| formula | symmetry | case | functional | remark | computed Eg [eV] | lab value |
|---|---|---|---|---|---|---|
| Ba2LiCuAs2 | C2/m | superlattice, 1/1 stacking | LDA | - | 0.32 | - |
| ordered Cs0.5K0.5BaSb | P-6m2 | superlattice, 2/2 stacking | HSEsol | - | 0.83 | - |
| KRuO3 | Pm-3m | - | PBEsol+DMFT | - | 0.00 | - |
| TiTaRe4 | F-43m | - | TM | - | 0.00 | - |
| Ga2VPO8 | P-4 | superlattice, 2/2 stacking | DSH | - | 8.06 | - |
| Ti2GaO | P6_3/mmc | - | PBEsol+DMFT | - | 0.00 | - |
| TaSi2 | Fddd | - | SOGGA | - | 0.00 | TaSi2 (P6422): band gap 0 eV (a metal, no gap) |
| NbMoSe4 | R3m | superlattice, 2/2 stacking | r²SCAN+D3(BJ) | - | 0.00 | - |
| wurtzite GaAs | P6_3mc | - | r²SCAN0 | - | 2.39 | GaAs (cubic, F-43m): band gap 1.42 eV (direct) |
| Au2Ga | I4/mmm | - | AM05 | - | 0.00 | - |
| VSb | P6/mmm | - | r²SCAN-L | - | 0.00 | - |
| Cs3Rb3TeSe5 | P31m | 2 + 2 superlattice | N12-SX | - | 1.88 | - |
| BaSr2TeSeS | P1 | superlattice, 1/1 stacking | HSE06 | - | 2.72 | - |
| ordered In0.5Ga0.25Al0.25As | Cm | - | PBEsol | doubtful: the gap is so narrow that the bands may be crossed or inverted | 0.12 | - |
| ordered Mg0.5Zn0.5S0.5Se0.25Te0.25 | Pm | superlattice, 2/2 stacking | r2SCAN | - | 1.80 | - |
| RuSn2 | I4/mcm | - | v2-sregTM | - | 0.00 | - |
| ordered PtSn0.5Ge0.5O | Pc | superlattice, 1/1 stacking | HSE06 | - | 1.37 | - |
| Al4N2PAs | Amm2 | - | r²SCAN+rVV10 | - | 0.00 | - |
| WNbSe2S2 | P3m1 | 4 + 4 superlattice | LDA | - | 0.00 | - |
| V5Cr | Cmmm | - | optB86b-vdW | - | 0.00 | - |
| CsPbAs | R3m | - | TASK | - | 0.97 | - |
| MoW | P4/nmm | 4 + 4 superlattice | PBEsol | - | 0.00 | - |
| V3Cr3Au2 | R-3 | superlattice, 2/2 stacking | OFR2 | - | 0.00 | - |
| Y10CP | R-3m | superlattice, 2/2 stacking | PBEsol | - | 0.00 | - |